Calculated properties

r2SCAN gives PtPdAuGa (space group P4mm) a compression modulus of 180 GPa.

r2SCAN gives manganese gallium silicide (Mn2Ga2Si) (space group P-3m1, #164) (biaxial ε_∥ = -1%, (0001) plane) (remark: doubtful) a strain energy of 2.570 meV/atom and an average of the two in-plane principal stresses (tension taken as positive) of -2.958 GPa.

PET-MAD-S 1.6 (machine-learned potential) predicts that Al1 B1 P2 (space group R3m, #160) has a compression modulus of 106 GPa.

r2SCAN predicts that Ca4 Se1 Te3 (space group Cmmm, #65) (remark: doubtful) has a CBM effective mass of 0.37 m0.

HSE06 gives C14H24CoN2O15P4 (space group C2/c, #15) (remark: doubtful: the run may have ended in a false, metastable or unconverged electronic or spin state) a calculated electronic band gap of 3.48 eV.

rVV10 predicts that C11H7N (space group P21, #4) (biaxial ε_∥ = +1.5%, (001) plane) has a CBM effective mass of 3.15 m0.

HSE06 gives Mo2ZrS4Te2 (space group P-3m1) a mean density of states in a window of roughly ±0.2 eV centred on E_F of 0.131 states/eV per atom.

r2SCAN gives rubidium silver bromide (RbAg3Br6) (space group Cmmm, #65) (lattice parameters set to RbAg3Cl6 values) a mean density of states in a window of roughly ±0.2 eV centred on E_F of 0.308 states/eV per atom.

TASK predicts that Hg4 Pb1 S2 Se4 Zn1 (space group Cm, #8) has a calculated smallest valence-to-conduction band gap at the same k-point of 1.399 eV.

rev-vdW-DF2 gives niobium arsenide (space group I41md, #109) an elastic stiffness coefficient c44 of 84.20 GPa, a Poisson's ratio (Voigt–Reuss–Hill average) of 0.270, a longitudinal wave speed c_L in a polycrystal of 5.971 km/s, a S-wave velocity of the polycrystalline material of 3.352 km/s and a Θ_D (elastic) of 424.6 K. In the lab, it shows a Debye temperature of 450 K (Weyl semimetal phase, single crystal, calorimetric, thermal relaxation calorimetry).

MACE-MPA-0 (machine-learned potential) predicts that Ag2CuAsO4 (space group P1) has a G_VRH of 16.04 GPa, a Young's modulus (Voigt–Reuss–Hill average) of 44.04 GPa, a Poisson's ratio (Voigt–Reuss–Hill average) of 0.373, a longitudinal wave speed c_L in a polycrystal of 3.616 km/s, a S-wave velocity of the polycrystalline material of 1.629 km/s and a Θ_D (elastic) of 225.1 K.

MACE-MPA-0 (machine-learned potential) gives TiWCo5RhAl4 (space group Pmmm) a heat of formation of -0.43 eV per atom.

r2SCAN predicts that zinc scandium aluminum oxide (Zn2Sc3AlO8) (space group R-3m, #166) (lattice parameters set to Zn2Ga3AlO8 values) has a hole effective mass (harmonic mean over directions) of 1.045 m0.

TM predicts that B1 C1 Mg4 (space group P-3m1, #164) (ordering with P-3m1 symmetry, 0% of pairs unlike) has a mean density of states in a window of roughly ±0.4 eV centred on E_F of 0.248 states/eV per atom and an energy per atom referenced to the P3m1 atomic arrangement of 200.3 meV/atom.

M06-HF gives Pb2Zn3S5 (space group R3m) a calculated electronic band gap of 5.76 eV.

r2SCAN predicts that intermetallic Ni5Ag3In4 (space group P3m1, #156) (uniaxial strain ∥ [11-20]: +4.5%, transverse dimensions constant) has a mean density of states in a window of roughly ±0.4 eV centred on E_F of 0.620 states/eV per atom and a uniaxial stress (+ tensile, − compressive) of 7.437 GPa.

PBEsol predicts that Ge2 N8 Si1 Sn3 (space group R3m, #160) (+1% strain applied along the [1-100] axis) has a CBM effective mass of 0.20 m0.

rVV10 gives C3Br3N3 (space group C2/c) (remark: doubtful) a hole effective mass (harmonic mean over directions) of 1.833 m0.

HSE06 gives lanthanum yttrium tantalum oxide (LaYTa2O8) (space group P2, #3) (applied [010]–[001] shear of +3.6%) a mean NN distance of 1.987 angstrom, a minimum first-shell distance around Y of 2.279 angstrom and a maximum first-shell Y–neighbour separation r_max of 2.796 angstrom.

optB88-vdW predicts that Mg1 Se2 Te2 Zn3 (space group Cmmm, #65) (remark: doubtful: it includes the strain energy of another functional's geometry) has a heat of formation of -0.43 eV per atom.

PBEsol predicts that N1 O1 Zr6 (space group R-3, #148) has an elastic stiffness coefficient c33 of 224.6 GPa, an elastic stiffness coefficient c44 of 77.77 GPa, a Poisson's ratio (Voigt–Reuss–Hill average) of 0.299, a longitudinal wave speed c_L in a polycrystal of 5.796 km/s, a S-wave velocity of the polycrystalline material of 3.105 km/s and a Θ_D (elastic) of 397.3 K.

HSE06 gives scandium indium sulfide (Sc2InS) (space group R-3m, #166) (+1.5% strain applied along the [1-100] axis) a calculated electronic band gap of 0.00 eV.

rev-vdW-DF2 predicts that tetrafluoromethane phase II has a calculated electronic band gap of 9.08 eV.

r2SCAN predicts that PbMgSn3Se2Te3 (space group Amm2) (+0.5% biaxial strain in the (001) plane) has a V/N of 30.3 A^3/atom.

r2SCAN+SOC gives Ge1 Si1 Ta1 (space group P3112, #151) (-2.4% strain applied along the [0001] axis) a mean density of states in a window of roughly ±0.2 eV centred on E_F of 0.308 states/eV per atom, a strain energy of 12.47 meV/atom and a uniaxial stress (+ tensile, − compressive) of -11.40 GPa.

SCAN gives iron germanide (Fe7Ge) (space group I4/mmm, #139) (remark: doubtful: it includes the strain energy of another functional's geometry) a heat of formation of -0.04 eV per atom.

vdW-DF3-opt1 gives tetragonal Mo2B (space group I4/mcm) a calculated electronic band gap of 0.00 eV. As measured, it has a band gap of 0 eV (a metal, no gap).

LDA predicts that intermetallic Au2InSn (space group Pm, #6) (ordering with Pm symmetry, 0% of pairs unlike) (remark: doubtful: it includes the strain energy of another functional's geometry) has an energy per atom referenced to the R3m atomic arrangement of 11.80 meV/atom.

mBEEF predicts that intermetallic MgScTi4Ni6 (space group I4/mmm, #139) (-2.4% strain applied along the [110] axis) has a mean density of states in a window of roughly ±0.4 eV centred on E_F of 0.905 states/eV per atom.

HSE06+D3(BJ) predicts that Cd2 Cl2 Te1 (space group P-3m1, #164) has a heat of formation of -0.85 eV per atom.

mBEEF predicts that intermetallic MgCd2Sc6Pb3 (space group C2/m, #12) has a calculated electronic band gap of 0.00 eV.

PBEsol gives beryllium lead sulfide (Be2PbS3) (space group P-3m1, #164) a V/N of 15.9 A^3/atom.